tetragonal La2 Mn10 Ni1 (I4/mmm, tetragonal) by DFT-PBE → magnetic moment 0.7 μB/atom
monoclinic Fe1 Mn1 Ni3 Pd3 (P2/m, monoclinic) by revTPSS → magnetic moment 1.2 μB/atom
orthorhombic As1 Br1 Ca1 Mn1 (Pmm2, orthorhombic) by DFT-PBEsol (remark: not the ground state) → magnetic moment 1.2 μB/atom
Ti3WCo8 (R3m) by MS2 → magnetic moment 0.7 μB/atom
orthorhombic Ni1 W1 Zr1 (Imma, orthorhombic), spins alternating (001) planes by DFT-PBE → magnetic moment 0.0 μB/atom
trigonal C1 N1 Ti1 W1 (P3m1, trigonal), -1% uniaxial strain along [0001] by DFT-PBE → magnetic moment 0.2 μB/atom
tetragonal Fe1 H6 K2 Li1 (P4/mmm, tetragonal) by DFT-PBE → magnetic moment 0.2 μB/atom
orthorhombic Ba1 O6 Ru2 Sr1 (Pmma, orthorhombic), Pmma order with 33% unlike pairs by DFT-PBE → magnetic moment 0.3 μB/atom
EuPtAlGe2 (Imm2) by DFT-PBEsol → magnetic moment 1.4 μB/atom
orthorhombic Ba1 Co1 O1 S1 (Cmcm, orthorhombic), -1% biaxial strain in the (100) plane by PBEsol+U → magnetic moment 0.8 μB/atom
hexagonal Fe3 Pd1 (P-6m2, hexagonal) by PW91 → magnetic moment 2.1 μB/atom
tetragonal Co1 Fe3 (P4/mmm, tetragonal) by DFT-r2SCAN → magnetic moment 2.4 μB/atom [experiment: Fe0.75Co0.25 (alloy, Im-3m): saturation moment per atom = 2.45 μB (magnetization)]
tetragonal Co3 Ni3 Pt1 W1 (P-4m2, tetragonal) by DFT-r2SCAN → magnetic moment 0.6 μB/atom
tetragonal Br5 Co1 Cs3 (I4/mcm, tetragonal), -1% biaxial strain in the (001) plane by DFT (LDA) → magnetic moment 0.3 μB/atom
monoclinic Mn4 O9 Sb1 Tl1 (C2/m, monoclinic) by PBE+U → magnetic moment 0.9 μB/atom
cubic Al4 Cd1 Cu1 O8 (F-43m, cubic) by DFT-PBEsol → magnetic moment 0.1 μB/atom